compound, space group, theory, theoretical VBM–CBM gap [eV], measured
Tl2SrThCl8 (thallium strontium thorium chloride), "Pmmm, no. 47", HSE, 4.29, -
Sr2IrP (strontium iridium phosphide), "Amm2, no. 38", r2SCAN+rVV10, 0.00, -
Nb2V5W2 intermetallic, "P-1, no. 2", r²SCAN, 0.00, -
Rb2KAg3P2, R-3m, HSE, 2.02, -
Ag1 In1 Se1 Te1, "Cc, no. 9", HSE, 0.92, -
La3 N3 O2 Si1, "Fmm2, no. 42", HSE, 2.45, -
MnPd8Ga2 intermetallic, "C2/m, no. 12", r²SCAN, 0.00, -
Lu3TaO7 (lutetium tantalum oxide), "P-1, no. 2", r²SCAN, 3.80, -
Ba2SrNb5O15, P4/mbm, HSE, 0.00, -
LiCmTi2O6, Pmc21, HSE, 4.18, -
Mg4PdCu intermetallic, "I422, no. 97", r²SCAN, 0.00, -
Li7VAs4 (lithium vanadium arsenide), "C2/c, no. 15", HSE, 1.68, -
B1 H8 N1, "Pma2, no. 28", r2SCAN+rVV10, 6.07, -
Ruddlesden–Popper Li2CaTa2O7, "Pnma, no. 62", HSE, 4.55, -
ZnMoO4, P2/c, GW (G₀W₀@r2SCAN), 3.65, "optical gap 3.17 eV (at an unstated temperature, by optical absorption, on a powder of microcrystals)"
As1 Ca1 P1 Pd2, "I4mm, no. 107", HSE, 0.00, -
CaCoF6 (calcium cobalt fluoride), "R-3, no. 148", HSE, 3.69, -
As1 Br3 Zn3, "Pm, no. 6", HSE, 2.16, -
Br1 I2 Li2 Tl1, "P-4m2, no. 115", HSE, 3.67, -
ZnAu2Br4 (zinc gold bromide), "I-42m, no. 121", HSE, 1.89, -
Ca2TaWN5 (calcium tantalum tungsten nitride), "Cmc21, no. 36", r²SCAN, 1.92, -
As2 O13 Pb8, "C2/m, no. 12", HSE, 3.14, -
Cu1 O4 P1, "Cc, no. 9", HSE, 2.14, -
F12 Ge1 S2, "Pnnm, no. 58", HSE, 7.25, -